First-principles data

With r2SCAN meta-GGA, we obtain for orthorhombic Rb₂K₃NaO₂Te (Pmm2, No. 25) a mean atomic volume of 33 Å^3/atom.
With PET-OMat-S (machine-learned potential), we obtain for cubic Ru₇Rh (Fm3̄m, No. 225) a mean atomic volume of 14 Å^3/atom.
Calculations on SrAuP (P-6m2) with HISS yield a mean atomic volume of 23 Å^3/atom.
With DFT-LDA, we obtain for trigonal Se (P3₁21, No. 152) (remark: doubtful: it relaxed to a cell whose proportions differ from the given one's by over 8%) a mean atomic volume of 23 Å^3/atom. As measured, it has a volume of 26.10 Å³/atom (diffraction).
With r2SCAN meta-GGA, we obtain for cubic Sc₄Au₄Sn₃Ge (P4̄3m, No. 215) a mean atomic volume of 22 Å^3/atom.
With DFT (PBEsol), we obtain for rhombohedral Ir₄Bi₄Se₃S (R3, No. 146) a mean atomic volume of 20 Å^3/atom.
Calculations on trigonal CaZn₅As₄ (P3̄m1, No. 164) with r2SCAN meta-GGA yield a mean atomic volume of 20 Å^3/atom.
With r2SCAN+D3(BJ), we obtain for CuAu-ordered Ga₂AsP a mean atomic volume of 21 Å^3/atom.